1. AlIn4P3Sb2 (Imm2): HSE06 maximum distance from Sb to its first-shell neighbors 2.773 Å
2. CuMoPtTa (Pmmm): WC electronic density of states near the Fermi level (within about 0.2 eV) 0.927 states/eV per atom, average Fermi velocity 3.805 10⁵ m/s
3. LiO (P42/mnm), at 12 GPa: HSE06 computed energy band gap 5.63 eV [observed: LiO (P63/mmc) at ambient pressure: optical gap 3.0 eV (powder, 295 K, UV/Vis diffuse reflectance)]
4. Mn3Ni (Pm-3m): optB86b-vdW (remark: doubtful) bulk modulus B_0 283 GPa
5. lead telluride (P63/mmc), +1.6% uniaxial strain along [11-20], other dimensions held: SevenNet-l3i5 (machine-learned potential) E_strain 1.505 meV atom⁻¹, uniaxial normal stress (compression negative) 0.836 GPa
6. Cs4Li4PoTe3 (I4mm): PBEsol ε_s 9.0
7. HfZrRu2Sb2 (P-4m2), +1.2% uniaxial strain along [110]: HSE06 electronic density of states near the Fermi level (within about 0.2 eV) 1.013 states/eV per atom, E_strain 1.343 meV atom⁻¹, uniaxial normal stress (compression negative) 1.836 GPa
8. AgAlZr2 (P4/mmm): PET-MAD-S 1.6 (machine-learned potential) V/N 19.4 Å^3/atom
9. GeRhSi2Sr (I4mm): HSE06 bulk modulus B_0 102 GPa
10. AlGa3NP3 (Pmm2): PBEsol lowest zone-centre optic mode frequency (negative when imaginary) 81.74 1/cm
11. Ag2BaSnZn (Imm2): PET-OMat-S (machine-learned potential) (remark: without LO-TO splitting) highest optical phonon frequency at Γ 152 1/cm
12. KRb2Cu3AsP (R3m): r2SCAN m_e* 0.48 m₀